Calculated properties

We ran DFT-PBEsol on In2Al2AsSb3 [R3m] (on the lattice of In2Al2PSb3) (remark: without LO-TO splitting) and found that its highest optical phonon frequency at Γ is 348 1/cm.
We ran r2SCAN-L on ZrScMg [P4/nmm] and found that its mean atomic volume is 23.1 A^3/atom.
When Al2CuNi3 [P4/mmm] is calculated with MACE-MPA-0 (machine-learned potential), the isotropic shear modulus μ (Hill approximation) is 55.20 GPa, the modulus of elasticity (Hill average) is 148.7 GPa, the second-order elastic constant C11 is 180.8 GPa, the second-order elastic constant C12 is 158.4 GPa, the second-order elastic constant C13 is 144.3 GPa and the second-order elastic constant C33 is 205.1 GPa.
Experimentally, ZnSe (P63mc) has a band gap of 2.79 eV (single crystal, 295 K, photoconductivity maximum). When 2H-zinc(II) selenide is calculated with DFT (LDA), the calculated band gap is 1.29 eV.